Calculated properties

When Hf2TaC3 [P-3m1] is calculated with PBEsol (remark: without LO-TO splitting), the highest Γ-point phonon frequency is 659 1/cm.
We ran HISS on cubic NaCeOsH₆ [F4̄3m, #216] (under 8 GPa) and found that its net spin moment is 0.11 μB/atom.
We ran HSE06 on LiSi2P3 [Imm2] (+0.75% shear strain between [001] and [100]) and found that its lowest optical phonon frequency at Γ (imaginary shown as negative) is 103.3 1/cm.
When In6WO12 [R-3] (+1.5% biaxial strain in the (0001) plane) is calculated with PET-OMAD-S+D3(BJ) (machine-learned potential), the E_strain is 4.329 meV atom⁻¹ and the average in-plane stress (tensile positive) is 3.717 GPa.
When hexagonal VO₂ [P6₃/mmc, #194] is calculated with r2SCAN+rVV10, the density of states within about 0.2 eV of the Fermi energy is 0.414 states/eV per atom, the near-E_F spin polarization is -74.52 % and the largest local spin magnetic moment μ_spin is 0.795 Bohr magnetons.
We ran optB86b-vdW on tetragonal HfAu₄Zn₃ [P4/mmm, #123] and found that its heat of formation is -0.30 eV/atom.
We ran HSE06 on tetragonal LaLuScCd₃ [I4/mmm, #139] and found that its calculated E_gap is 0.00 eV.
We ran BLYP on trigonal TaV₂Pd₉ [P3̄m1, #164] and found that its density of states within about 0.4 eV of the Fermi energy is 0.787 states/eV per atom, its near-E_F spin polarization is 80.32 % and its largest local spin magnetic moment μ_spin is 1.974 Bohr magnetons.
When MgAg2SiSe4 [I-4] is calculated with r2SCAN (remark: without LO-TO splitting), the highest Γ-point phonon frequency is 397 1/cm.
When monoclinic Sr₂ZnO₂Br₂ [C2/m, #12] is calculated with OFR2, the V/N is 21.4 Å^3/atom.
We ran r2SCAN+D3(BJ) on Ra2AsI [R-3m] and found that its heat of formation is -1.73 eV/atom.
We ran MN15-L on trigonal TiMnTe₄ [P3̄m1, #164] and found that its density of states within about 0.2 eV of the Fermi energy is 0.433 states/eV per atom, its near-E_F spin polarization is 76.61 % and its largest local spin magnetic moment μ_spin is 4.143 Bohr magnetons.
When Ti3Co2Cu [P4/mmm] is calculated with PBEsol, the density of states within about 0.2 eV of the Fermi energy is 1.198 states/eV per atom, the near-E_F spin polarization is 2.81 % and the largest local spin magnetic moment μ_spin is 0.402 Bohr magnetons.
We ran r2SCAN on Be2PN3 [Cmc21] and found that its directionally averaged hole effective mass (harmonic mean) is 0.963 mₑ, its G_H is 194.2 GPa, its Young's modulus (Voigt–Reuss–Hill average) is 454.9 GPa, its isotropic Poisson ratio (VRH) is 0.171 and its polycrystalline longitudinal sound velocity is 12.32 km/s.
When wurtzite BP (-3% (0001) biaxial strain) is calculated with r2SCAN, the V/N is 11.0 Å^3/atom. In the lab, unstrained BP (F-43m) shows a volume of 11.68 Å³/atom (diffraction).
When tetragonal KGeO₃ [P4mm, #99] is calculated with HSE06 (remark: without LO-TO splitting), the highest Γ-point phonon frequency is 807 1/cm.
We ran LDA on TaNbP2 [Pmm2] and found that its heat of formation is -1.06 eV/atom.
We ran AM05 on Al4GeO8 [C2/m] and found that its calculated E_gap is 4.08 eV.
We ran PBEsol on chalcopyrite-type CuPN₂ (-1.6% (110) biaxial strain) (remark: without LO-TO splitting) and found that its highest Γ-point phonon frequency is 1000 1/cm.
When orthorhombic PbZn₃SSe₃ [Pmm2, #25] is calculated with PBEsol, the heat of formation is -0.53 eV/atom.
When hexagonal TaSnSe₂ [P6̄m2, #187] is calculated with HSE06, the heat of formation is -0.70 eV/atom.
We ran PBEsol on tetragonal W₂Nb₂GeSi₇ [P4mm, #99] and found that its density of states within about 0.4 eV of the Fermi energy is 0.251 states/eV per atom, its G_H is 164.3 GPa, its Young's modulus (Voigt–Reuss–Hill average) is 387.6 GPa, its second-order elastic constant C11 is 331.0 GPa, its second-order elastic constant C12 is 146.2 GPa and its second-order elastic constant C13 is 102.1 GPa.
When K2NaCuF6 [Fm-3m] is calculated with HSE06, the net spin moment is 0.20 μB/atom.
We ran r2SCAN+D4 on SrZnO2 [R-3m] (+2% biaxial strain in the (10-10) plane, other dimensions held) and found that its static dielectric constant is 7.0.
We ran DSH on tetragonal YScInN₃ [I4mm, #107] (-0.8% (001) biaxial strain) and found that its calculated minimum vertical band gap is 1.893 eV.
We ran rev-vdW-DF2 on tetragonal TiVZn₄ [P4/mmm, #123] and found that its V/N is 14.2 Å^3/atom.
When δ-HfN is calculated with r2SCAN, the density of states within about 0.2 eV of the Fermi energy is 0.296 states/eV per atom, the average v_F is 11.15 10⁵ m/s, the ħω_p (directional average) is 9.360 eV and the ⟨ρλ⟩ (orientational average) is 6.508 10⁻¹⁶ Ω m². Measurements on HfN (Fm-3m) find a plasma energy of 8.09 eV (film, 295 K, Drude-Lorentz fit to published optical spectra).
When cubic Ca₆ZrS₈ [Fm3̄m, #225] is calculated with HISS+SOC, the calculated E_gap is 3.51 eV.
When orthorhombic B₅N₃As₂ [Imm2, #44] is calculated with PBEsol, the density of states within about 0.2 eV of the Fermi energy is 0.043 states/eV per atom.
We ran HSE06 on cubic Ba₂ZnPb [Fm3̄m, #225] and found that its heat of formation is -0.49 eV/atom.
When rhombohedral RbCeS₂ [R3̄m, #166] (+2.4% uniaxial deformation along [11̄00], cell otherwise fixed) is calculated with PBEsol+SOC, the largest local spin magnetic moment μ_spin is 0.879 Bohr magnetons and the largest orbital moment magnitude on any atom is 0.705 Bohr magnetons.
We ran r2SCAN on orthorhombic AlBNP [Pmc2₁, #26] and found that its a is 3.223 Å, its unit cell dimension b is 5.714 Å, its lattice parameter c is 5.019 Å, its density is 2.974 g/cc and its average nearest-neighbour interatomic distance is 1.778 Å.